DFT (LDA) predicts that CuTi (P-6m2, hexagonal) has a DOS near EF (about ±0.2 eV) of 0.974 states/eV per atom and a Fermi-surface average of vF of 3.131 10⁵ m/s.

PBE0@PBE gives Ga5InP6 (Cm, monoclinic) (biaxial ε∥ = +3%, (001) plane) a calculated E_gap of 2.15 eV.

DFT-PBE predicts that AsClMg2 (R3m, rhombohedral) (+2.25% strain applied along the [0001] axis) has a mean transverse normal strain of -0.288 %.

MACE-MPA-0 (machine-learned potential) gives Al2InN3 (Cmc2_1, orthorhombic) (biaxial ε∥ = -1.5%, (001) plane) a cell volume per atom of 11.9 A^3/atom.

optB88-vdW predicts that PtTe2 (P-3m1) (remark: doubtful: it relaxed to a cell whose proportions differ from the given one's by over 8%) has a DOS near EF (about ±0.2 eV) of 0.425 states/eV per atom and a Fermi-surface average of vF of 5.066 10⁵ m/s.

revTPSS predicts that CoAuCu2Sn4 (P3m1) (at 4.5 GPa) has a DOS near EF (about ±0.2 eV) of 0.365 states/eV per atom.

DFT (LDA) gives CoTe2 (Pa-3) a DOS near EF (about ±0.4 eV) of 0.705 states/eV per atom.

DFT-PBEsol gives Si2TaZr (R-3m, rhombohedral) (biaxial ε∥ = -2%, (0001) plane) (remark: doubtful) a Fermi-surface average of vF of 5.338 10⁵ m/s.

DFT-PBE predicts that VRhAl (P-62m) has a cell volume per atom of 14.1 A^3/atom.

DFT-PBEsol gives Al2InSb3 (Imm2, orthorhombic) a cell volume per atom of 31.0 A^3/atom.

DFT-PBE gives ZrTiO4 (zirconium titanate) (Pmma, orthorhombic) (biaxial ε∥ = -3%, (001) plane) a calculated E_gap of 2.31 eV. As measured, unstrained ZrTiO4 (alloy, Pbcn) has a band gap of 3.65 eV (diffuse reflectance at room temperature).

AM05 gives AgAl (Pm-3m, cubic) (remark: without LO-TO splitting) an ω_max(Γ) of 196 1/cm.

PBE+SOC predicts that Mo3NbTa (R3m, rhombohedral) (+3.6% strain applied along the [1-100] axis) has a DOS near EF (about ±0.2 eV) of 0.558 states/eV per atom.

DFT-PBE gives MoO8TiWZr (Pm, monoclinic) (remark: doubtful) a largest single-site spin moment (m_max) of 0.740 Bohr magnetons.

DFT-PBE gives Al2Ga2InSb5 (Cm, monoclinic) (+2.4% (010) biaxial strain, out-of-plane dimension fixed) a mean nearest-neighbor separation of 2.751 Å, a minimum distance from Ga to its nearest neighbors of 2.735 Å and a d_max from Ga to its first coordination shell of 2.769 Å.

DFT-PBE gives MgY4ScFe2 (R-3m) a calculated E_gap of 0.00 eV.

DFT-PBEsol gives SnSi3 (Fmm2) (remark: doubtful: the gap is so narrow that the bands may be crossed or inverted) a calculated smallest direct gap of 0.239 eV.

DFT-PBE gives Fe2Ni3Ru3 (Pmmm, orthorhombic) (-2.4% strain applied along the [010] axis) a calculated E_gap of 0.00 eV.

DFT-r2SCAN predicts that ilmenite-type ZnGeO3 (R-3) has an isotropic shear modulus μ (Hill approximation) of 62.50 GPa, a Hill-averaged Young's modulus of 169.4 GPa, a single-crystal elastic constant C11 of 381.4 GPa, a single-crystal elastic constant C12 of 169.0 GPa and a single-crystal elastic constant C13 of 103.6 GPa.

r²SCANh predicts that AsBi4IO4 (C2/m, monoclinic) (-1.5% strain applied along the [001] axis) has a calculated E_gap of 0.97 eV.

DFT-PBEsol gives Ni2MnIn (Fm-3m) (-2.4% biaxial strain in the (001) plane) a magnetization M of 1.07 μB per atom. As measured, unstrained Ni2MnIn (Fm-3m) has a saturation moment per atom of 1.1 μB.

DFT-PBEsol predicts that Ca2NbO6Sn (P4/mmm, tetragonal) has a ρ of 4.977 g cm⁻³, a mean nearest-neighbor separation of 2.166 Å, a lattice constant a of 4.005 Å, a unit-cell edge length c of 8.066 Å and a ⟨dNN⟩ (Ca site, 12-fold coordination) of 2.839 Å.

MACE-MPA-0 (machine-learned potential) gives Cu3Ni3Sn2 (Pmm2, orthorhombic) a cell volume per atom of 13.6 A^3/atom.

DFT-HSE06 predicts that AlLa2NiO6 (P4/mmm, tetragonal) (remark: doubtful) has a largest single-site spin moment (m_max) of 0.267 Bohr magnetons.

DFT (LDA) gives Fe6SnZn (P2/m, monoclinic) a cell volume per atom of 12.3 A^3/atom.

revTPSS gives GeHfO8Si2 (Pmmm, orthorhombic) (20 GPa) an electron effective mass m* of 0.54 m₀.

DFT (LDA) predicts that AlO3Ti (P3m1, trigonal) has a largest single-site spin moment (m_max) of 0.696 Bohr magnetons.

DFT (LDA) predicts that CdMg3O4 (Pm-3m, cubic) (fixed Mg3NiO4 cell) has a calculated E_gap of 1.61 eV.

DFT-PBEsol predicts that H4InNa (R-3m, rhombohedral) has a ΔHf of 0.20 eV atom⁻¹.

rVV10 predicts that a two-dimensional crystal of AsFe2I has a magnetization M of 1.27 μB per atom.

DFT-PBE predicts that Fe5Ni5Y2 (Amm2, orthorhombic) (biaxial ε∥ = +2%, (001) plane) has a cell volume per atom of 14.5 A^3/atom.

DFT-PBEsol predicts that O10Ta3V (Pm, monoclinic) (remark: doubtful) has an electron effective mass m* of 2.43 m₀.